Simulation summary

[r2SCAN+rVV10] PdSO3 (C2/m): volume per atom = 13.9 Å³/atom
[DFT (r2SCAN)] tetragonal AsCuMg (P4/nmm): volume per atom = 16.4 Å³/atom; vs experiment: volume = 16.31 Å³/atom (diffraction)
[r2SCAN+rVV10] tetragonal HLa2Nd2 (P4/mmm): volume per atom = 28.5 Å³/atom
[DFT (r2SCAN)] Eu2Cu(SO4)2(TeO3)2 (P-1): volume per atom = 13.8 Å³/atom; vs experiment: volume = 13.73 Å³/atom (298 K, diffraction)
[DFT (r2SCAN)] Cu2ZnSiSe3S (Pmn21), random solid solution: volume per atom = 20.3 Å³/atom
[DFT (r2SCAN)] triclinic Gd4O12Zr3 (P-1): volume per atom = 13.7 Å³/atom
[r2SCAN+U] BaMo0.5Zr0.5(PO4)2 (P-1), random solid solution: volume per atom = 14.6 Å³/atom
[DFT (r2SCAN)] Sr0.7Ba2.3V2O8 (R-3m), random solid solution: volume per atom = 15.5 Å³/atom
[DFT (r2SCAN)] SrZr0.75Sn0.25O3 (Pnma), random solid solution: volume per atom = 13.7 Å³/atom
[DFT (r2SCAN)] ZnGe0.25Si0.75P2 (I-42d), random solid solution: volume per atom = 19.1 Å³/atom
[r2SCAN+rVV10] monoclinic SnTe5 (C2/m): volume per atom = 33.1 Å³/atom
[DFT (r2SCAN)] orthorhombic AlSiY (Cmcm): volume per atom = 19.6 Å³/atom; vs experiment: volume = 19.57 Å³/atom (diffraction)
[DFT (r2SCAN)] Al0.867Co0.133P (F-43m), random solid solution (remark: Its Co was calculated without spin, though such an ion may have a moment. In our three tests the state with spin was the lower, so these values may be a wrong state's): volume per atom = 19.8 Å³/atom
[DFT (r2SCAN)] tetragonal Fe4Si7Zr4 (I4/mmm): volume per atom = 14.3 Å³/atom; vs experiment: volume = 14.46 Å³/atom (diffraction)
[DFT (r2SCAN)] monoclinic Ge2HfO6 (C2/c): volume per atom = 14.0 Å³/atom
[DFT (r2SCAN)] AgIn0.1Al0.9O2 (R-3m), random alloy: volume per atom = 11.3 Å³/atom
[DFT (r2SCAN)] Ta0.5Nb0.5Si2 (P6222), random solid solution: volume per atom = 14.5 Å³/atom
[DFT (r2SCAN)] Al3.5Ni0.5C3 (R-3m), random solid solution: volume per atom = 11.3 Å³/atom
[r2SCAN+rVV10] Cd3ZnSe4 (P-43m): volume per atom = 26.8 Å³/atom
[r2SCAN+rVV10] rhombohedral ErGeI2Tm (R3m): volume per atom = 31.2 Å³/atom
[DFT (r2SCAN)] CrNbB3 (Cmcm), random solid solution: volume per atom = 9.2 Å³/atom
[DFT (r2SCAN)] V0.5Cr0.5B2 (P6/mmm), random solid solution: volume per atom = 7.8 Å³/atom
[r2SCAN+rVV10] monoclinic Br4OOsTl (C2/m): volume per atom = 24.4 Å³/atom
[r2SCAN+U] Ni1.5Zn1.5V2O8 (Cmce), random solid solution: volume per atom = 10.9 Å³/atom